PET-MAD-S 1.6 (machine-learned potential) gives rhombohedral rubidium hexafluorotantalate (R-3m, no. 166) a lowest optical phonon at the zone centre (negative if imaginary) of -78.82 cm⁻¹.
MS2 predicts that rhombohedral Mg3MoO6 (R3, no. 146) has a theoretical band gap of 2.6 eV.
MACE-MPA-0 (machine-learned potential) gives tetragonal RbScHf2O6 (P4/mmm, no. 123) a bulk modulus of 132 GPa.
SevenNet-0 (machine-learned potential) gives tetragonal CsBe4Bi3 (P4/mmm, no. 123) a volume of 25 Å³ per atom.
SCAN+rVV10 gives tetragonal Ti8Mn3Ag (P4/mmm, no. 123) a density of states within about 0.4 eV of the Fermi level of 1.031 states/eV per atom.
PBEsol predicts that MgMnRu4Ga2 (P4/mmm) (at 2.5 GPa) has a lattice constant a of 4.200 Å, a lattice constant c of 6.012 Å, a density of 9.757 g/cm³, a mean distance to the nearest neighbour of 2.565 Å, a shortest distance from Mg to its first shell of neighbours of 2.618 Å and a longest distance from Mg to its first shell of neighbours of 2.618 Å.
HSE06 predicts that tetragonal Zr2N2O (I4/mmm, no. 139) (+2% isotropic strain within the (100) plane) has a theoretical smallest direct gap of 2.999 eV.
HSE06 predicts that alpha-PbO (P4/nmm) (+2% uniaxial strain along [100], other dimensions held) has a theoretical smallest direct gap of 3.185 eV. In experiments on unstrained PbO (P4/nmm), the smallest direct gap is 2.84 eV (300 K, optical absorption).
r2SCAN0 predicts that Rb2ZnS2 (Ibam) has a theoretical smallest direct gap of 4.636 eV.
SevenNet-0 (machine-learned potential) predicts that VAl2Mo2C5 (R3m) has a formation energy of 0.1 eV per atom.
MS2 gives MgSbAlTe4 (I-4) a theoretical band gap of 0.3 eV.
LDA gives hexagonal Sc2NbB6 (P6/mmm, no. 191) ([11-20]–[1-100] shear strain: +3.6%) a density of states within about 0.2 eV of the Fermi level of 0.190 states/eV per atom.
r²SCAN predicts that stillwellite-type calcium borophosphate has a lattice constant a of 6.626 Å, a lattice constant c of 6.727 Å, a density of 3.153 g/cm³ and a mean distance to the nearest neighbour of 1.589 Å. Measurements on it find a = 6.684, c = 6.616 Å (powder X-ray diffraction) and a density of 3.15 g/cm³ (trigonal, X-ray density).
BEEF-vdW predicts that trigonal Y2Hf3N4 (P-3m1, no. 164) has a theoretical band gap of 0.0 eV.
r2SCAN+rVV10 gives tetragonal Mg5CoNi2O8 (P4/mmm, no. 123) (remark: not the ground state) a formation energy of -2.3 eV per atom.
rVV10 gives trigonal FeSi2C6P6 (P-31m, no. 162) a bulk modulus of 32 GPa.